At the DFT-PBEsol level, tetragonal KNaGa₂Te₄ (I422, No. 97) (under uniaxial strain of +2% in the [110] direction) shows a theoretical energy gap of 0.35 eV.
Measurements on CsPbCl3 (Pm-3m) find a volume of 35.22 Å³/atom (diffraction). According to RPBE, cubic cesium lead chloride (Pm-3m, No. 221) has a V/N of 40.3 Å3/atom.
At the DFT-PBEsol level, trigonal MgZn₂O₃ (P3m1, No. 156) (-1.2% biaxial strain parallel to (0001)) shows a strain perpendicular to the (0001) plane of 1.253 %.
At the PET-OMAD-S (machine-learned potential) level, Hg3Zn3SeTe5 (P3m1) (+1.5% biaxial strain in the (0001) plane) shows a V/N of 30.9 Å3/atom.
According to DFT-r2SCAN, a sheet of Bi2Te3 (+1.5% biaxial strain in its plane) has a lowest ω_opt(Γ) (< 0 if imaginary) of 35.33 cm^-1.
According to DFT-PBEsol, orthorhombic K₂MnS₂ (Ibam, No. 72) (under uniaxial strain of +1.6% in the [100] direction) has a maximum distance from S to its first-shell neighbors of 2.407 angstrom and an average lateral strain of -0.543 %.
According to optB88-vdW, TaNb3VN5 (R3m) (at 2 GPa) has a density of states within about 0.2 eV of the Fermi energy of 0.574 states/eV per atom.
According to DFT-PBEsol, MgZnO2 (Ima2) (+0.75% uniaxial strain along [010]) has a maximum distance from O to its first-shell neighbors of 1.991 angstrom and an average lateral strain of -0.265 %.
According to PBE+D3(BJ), monoclinic Ge₉Sn₂Si (Cm, No. 8) (+1.5% axial strain along [001] at fixed cross-section) has a density of states within about 0.4 eV of the Fermi energy of 0.049 states/eV per atom.
At the PBE+D3(BJ) level, rhombohedral InGaS₂ (R3m, No. 160) (cell parameters taken from InGaSe₂) (remark: without LO-TO splitting) shows a maximum zone-center phonon frequency (no LO-TO splitting) of 289 cm^-1.
At the DFT-PBEsol level, rhombohedral Sb₂MnFeO₆ (R3, No. 146) shows a unit-cell parameter a of 5.524 angstrom, a c lattice constant of 13.64 angstrom, a calculated density of 6.221 g/cm^3 and a ⟨dNN⟩ of 1.958 angstrom.
At the DFT-PBE level, CuBiO2 (P3m1) (at 8 GPa) (remark: doubtful) shows a directionally averaged hole effective mass (harmonic mean) of 1.766 m₀.
According to DFT-r2SCAN, Sc2YAlO6 (P-6m2) (remark: doubtful) has a directionally averaged hole effective mass (harmonic mean) of 2.874 m₀.
At the HSE06@PBE level, hexagonal dicalcium silicate (Ca₂SiO₄) (P6₃mc, No. 186) shows a theoretical smallest valence-to-conduction band gap at the same k-point of 4.897 eV.
According to PET-OMat-S (machine-learned potential), cubic molybdenum (Mo) (Fm-3m, No. 225) (remark: doubtful: the cell is unstable against strain in DFT) has a single-crystal elastic constant C11 of 136.1 GPa, a single-crystal elastic constant C12 of 280.6 GPa and a single-crystal elastic constant C44 of -14.19 GPa.
According to DFT-PBEsol, tetragonal Cr₂In (I4/mmm, No. 139) (under +3.6% shear between [100] and [001]) has a theoretical energy gap of 0.00 eV.